Computed values

* Ir6 Ta1 V1 (space group P-6m2): PBEsol+DMFT theoretical band gap 0.00 eV
* β-zirconium monosilicide (space group Cmcm), -3% axial strain along [001] at fixed cross-section: HISS density of states within about 0.2 eV of the Fermi level 0.210 states/eV per atom, mean Fermi velocity 6.193 10⁵ m/s, energy relative to the unstrained cell 14.51 meV/atom, uniaxial stress, positive in tension -9.314 GPa
* Ga1 Ni2 W1 (space group P4/mmm): MACE-MPA-0 (machine-learned potential) elastic constant C44 124.9 GPa, Poisson's ratio (Hill average) 0.340, longitudinal speed of sound in a polycrystal 5.176 km/s, transverse speed of sound in a polycrystal 2.546 km/s, elastic Debye temperature 364.3 K
* As1 Cu1 N2 (space group Fdd2), ordered I-4 structure: Hartree-Fock (remark: doubtful: it includes the strain energy of another functional's geometry) energy relative to the I-42d order 0.020 meV/atom
* Co1 Pd2 Sc4 Zn1 (space group R-3m): LDA density of states within about 0.2 eV of the Fermi level 0.655 states/eV per atom
* S3 Se3 Sn2 Ti1 (space group R3): rev-vdW-DF2 volume 23.7 Å³/atom
* boron nitride (space group P-6m2): rev-vdW-DF2 (remark: doubtful) hole mass (harmonic mean over directions) 0.932 m_e
* MnCo2Ni (space group P4/mmm): r²SCAN (remark: doubtful: it relaxed to a cell whose proportions differ from the given one's by over 8%) density of states within about 0.2 eV of the Fermi level 0.848 states/eV per atom, mean Fermi velocity 3.403 10⁵ m/s, spin polarisation near the Fermi level -56.76 %, elastic constant C11 141.8 GPa, elastic constant C12 245.2 GPa, elastic constant C13 135.8 GPa
* Ga2 O7 Si2 (space group C2/m), uniaxial strain ε = -3.6% along [001]: LDA hole mass (harmonic mean over directions) 1.475 m_e
* Mo1 S8 W3 (space group Imm2), at p = 2 GPa: MACE-MPA-0+D3(BJ) (machine-learned potential) volume 17.3 Å³/atom
* NpSe (space group Fm-3m): PBEsol bulk modulus 90 GPa [expt.: bulk modulus 60 GPa]
* Ga1 Ge4 La4 Sn1 (space group P4/m): optPBE-vdW formation energy -0.78 eV/atom
* Ga1 H5 Na2 (space group P4/mmm), same cell size and shape as Na2AlH5: HSE06 mean distance to the nearest neighbour 1.940 Å, mean distance from the Ga site to its 6 nearest neighbours 1.737 Å
* Br1 I3 Na2 Sn1 (space group I4mm): GLLB-SC hole mass (harmonic mean over directions) 0.149 m_e
* Mo1 Ta6 (space group I4/mmm): r²SCAN lattice constant a 3.267 Å, lattice constant c 23.23 Å, density 15.83 g/cm³, mean distance to the nearest neighbour 2.827 Å, shortest distance from Ta to its first shell of neighbours 2.791 Å, longest distance from Ta to its first shell of neighbours 3.403 Å
* perovskite magnesium metagermanate: r2SCAN+D3(BJ) energy relative to the P4mm structure -235.8 meV/atom
* Cu1 Sc1 Se2 (space group P3m1): r²SCAN volume 21.0 Å³/atom
* MgHfZnCd (space group Pmmm): PBEsol density of states within about 0.4 eV of the Fermi level 0.429 states/eV per atom
* C6H4ClNO2 (space group P-1): PET-OMat-S+D3(BJ) (machine-learned potential) volume 11.0 Å³/atom [expt.: volume 11.04 Å³/atom (90 K, diffraction)]
* At2 Cd1 (space group P6_3mc): rev-vdW-DF2 volume 38.9 Å³/atom
* Mo1 N4 Ru2 V1 (space group P3m1): r²SCAN density of states within about 0.2 eV of the Fermi level 0.639 states/eV per atom
* Cu2 In2 Pd1 (space group R-3m): GAM density of states within about 0.2 eV of the Fermi level 0.273 states/eV per atom
* 2H-CuGaO2 (space group P63/mmc), +2% uniaxial strain along [0001]: mBJ (remark: doubtful) hole mass (harmonic mean over directions) 6.438 m_e
* La1 Pt1 (space group P6_3/mmc): WC elastic Debye temperature 171.8 K
* Al1 Ga1 S1 Se1 Te1 (space group P1): HSE06 volume 27.0 Å³/atom
* ScMn2 (space group Fd-3m): PBEsol+SOC (remark: doubtful) magnetic moment 0.11 μB/atom
* gallium niobate (space group C2/m): GLLB-SC theoretical band gap 6.10 eV
* Au2 La1 Sn1 Zn1 (space group P4/nmm): PBEsol volume 22.1 Å³/atom
* Bi1 Ca2 Hf1 O6 (space group R3), uniaxial strain ε = +3% along [1-100]: MACE-MPA-0 (machine-learned potential) volume 14.6 Å³/atom
* In6AlP5Sb2 (space group R3m), -1.2% biaxial strain in the (0001) plane: r²SCAN strain normal to the (0001) plane 0.677 %
* BaLaMn2S5 (space group P4/mmm), at 4 GPa: HSE06 theoretical band gap 0.00 eV
* lead indium niobate (space group Fm-3m): PET-OMat-S (machine-learned potential) volume 14.3 Å³/atom